First-principles data

formula	space group	system	method	remark	result	expt.
MoOsTa2	Fm-3m	(001)-plane biaxial strain: +1.5%	DFT (PBE)	-	atomic volume 16.8 Å3/atom	-
Ag4Al5Cu	P-6m2	pressure: 1.5 GPa	AM05	-	D(E) averaged from about 0.2 eV below to about 0.2 eV above E_F 0.250 states/eV per atom	-
L12 MnPd3	-	-	WC	-	D(E) averaged from about 0.2 eV below to about 0.2 eV above E_F 0.981 states/eV per atom; average Fermi velocity 3.346 10⁵ m/s; spin polarization around the Fermi energy -10.60 %; maximum site-projected spin moment 3.934 μ_B	MnPd3 (long-period Cu3Au-type superlattice, I4/mmm): ordered moment 4.1 μB (powder, for Mn, neutron diffraction)
ClCs2I	R-3m	-	DFT (PBEsol)	-	second-order elastic constant C13 10.01 GPa; second-order elastic constant C33 16.28 GPa; second-order elastic constant C44 9.65 GPa; ν_VRH 0.299; longitudinal sound velocity v_l (polycrystalline) 2.322 km s⁻¹; speed of sound (shear waves, polycrystal) 1.244 km s⁻¹	-
GeSb2Se4	-	free-standing 2D crystal	SCAN	doubtful	electron affinity χ 4.67 eV	-
AsBiRb6	P4/mmm	-	DFT-LDA	-	second-order elastic constant C33 24.81 GPa; second-order elastic constant C44 17.48 GPa; ν_VRH 0.284; longitudinal sound velocity v_l (polycrystalline) 2.715 km s⁻¹; speed of sound (shear waves, polycrystal) 1.491 km s⁻¹; θ_D from the mean sound velocity 148.3 K	-
Ge7Sn	R3	(0001)-plane biaxial strain: +2.4%	SCAN	-	D(E) averaged from about 0.2 eV below to about 0.2 eV above E_F 0.281 states/eV per atom	-
C2SiTi	P3m1	+4.5% strain along [1-100], no Poisson relaxation	DFT (r2SCAN)	-	σ (uniaxial, tension positive) 14.60 GPa	-
HgMgSeTe	R3m	-	PET-MAD-S 1.6 (machine-learned potential)	-	modulus of rigidity (Hill average) 14.52 GPa; Hill-averaged Young's modulus 39.04 GPa; second-order elastic constant C11 65.40 GPa; second-order elastic constant C12 33.07 GPa; second-order elastic constant C13 27.59 GPa; second-order elastic constant C33 68.42 GPa	-
MoNbS3Se	P3m1	-	r2SCAN+D3(BJ)	-	atomic volume 19.3 Å3/atom	-
ZnO (zinc oxide)	F-43m	-	GW (G₀W₀@PBE)	-	calculated VBM–CBM gap 1.73 eV	band gap 3.27 eV (zinc blende)
Au9HgSn2	C2	+3% biaxial strain in the (001) plane	DFT (PBE)	-	atomic volume 19.8 Å3/atom	-
N2TiZr	P-6m2	-	rSCAN	doubtful	average Fermi velocity 4.149 10⁵ m/s	-
Si (silicon)	-	-	WC	-	bulk modulus K 90 GPa	bulk modulus 97.88 GPa (diamond)
BiBrMg2	R-3m	-	DFT (PBE)	-	volumetric mass density 4.928 g/cm³; average nearest-neighbor distance 2.987 angstrom; unit cell dimension a 4.397 angstrom; lattice constant c 20.38 angstrom; avg. NN distance at the Bi site (6 neighbors) 2.911 angstrom	-
Ruddlesden–Popper KLaO4Ti	-	(001)-plane biaxial strain: +1.6%	DFT (PBEsol)	-	strain-induced change in total energy 3.498 meV atom⁻¹; average in-plane stress (σ_xx + σ_yy)/2 (tensile > 0) 2.627 GPa	-
MoSe3TeW	P3m1	-1.5% [1-100] uniaxial strain	PET-OMat-S+D3(BJ) (machine-learned potential)	without LO-TO splitting	ω_max(Γ) 343 cm-1	-
ClLiO3	Pnma	-	DFT (PBEsol)	-	static dielectric constant 6.7	-
SiSe2 (silicon diselenide)	P42/mnm	-	PET-OMat-S+D3(BJ) (machine-learned potential)	-	structural energy difference relative to the P6222 form -2.72 meV atom⁻¹	-
Sn4Se5Te3	Pm	-	rev-vdW-DF2	-	avg. NN distance at the Sn site (6 neighbors) 3.070 angstrom	-
BInN2	P3m1	-	DFT (PBEsol)	doubtful	one-third of the trace of the high-frequency dielectric tensor 8.026; orientationally averaged refractive index in the long-wavelength limit 2.833	-
MgO8Zn7	Pm	-	DFT (PBEsol)	-	atomic volume 11.9 Å3/atom	-
TaC	P3m1	at 6 GPa	DFT (PBE)	-	calculated VBM–CBM gap 0.00 eV	-
zinc-blende InAs	F-43m	+3% biaxial strain in the (110) plane	GFN1-xTB (tight binding)	without LO-TO splitting	ω_max(Γ) 217 cm-1	unstrained InAs (F-43m): highest zone-centre phonon 221.8 cm⁻¹ (polycrystal, 295 K, micro-Raman)
AlAsIn3P3	Amm2	-	HSE06@PBE	-	calculated VBM–CBM gap 1.67 eV	-
AlIn2N4Y	P3m1	-	DFT (PBEsol)	-	volumetric mass density 5.627 g/cm³; average nearest-neighbor distance 2.070 angstrom; unit cell dimension a 3.491 angstrom; lattice constant c 11.22 angstrom; avg. NN distance at the Y site (4 neighbors) 2.202 angstrom	-
moncheite (platinum ditelluride)	-	+2% biaxial strain parallel to (10-10), zero out-of-plane strain	PBE+D3(BJ)	-	D(E) averaged from about 0.2 eV below to about 0.2 eV above E_F 0.428 states/eV per atom; strain-induced change in total energy 9.388 meV atom⁻¹; average in-plane stress (σ_xx + σ_yy)/2 (tensile > 0) 2.987 GPa	-
CsCu2Br3	Cmcm	-	DFT (r2SCAN)	-	m_h* (harmonic average over directions) 2.057 m_0	-
wurtzite gallium antimonide	-	-	DFT (PBE)	-	atomic volume 30.0 Å3/atom	-
Sb2Se3 (antimony selenide)	-	free-standing 2D crystal	DFT (PBEsol)	-	unit cell dimension a 3.971 angstrom; b-axis lattice constant 9.952 angstrom; average nearest-neighbor distance 2.692 angstrom; geometric thickness (center to center of the outermost atoms) 6.021 angstrom; shortest bond length from Sb to its first coordination sphere 2.618 angstrom; longest Sb–X distance (X = first-shell neighbor) 2.986 angstrom	-
MgN4Si2Zn	P21	-	PBEsol+D3	-	calculated VBM–CBM gap 3.79 eV	-
CoCs2S2	Ibam	-	DFT-LDA	doubtful: it includes the strain energy of another functional's geometry	formation energy from the elements -0.88 eV atom⁻¹	-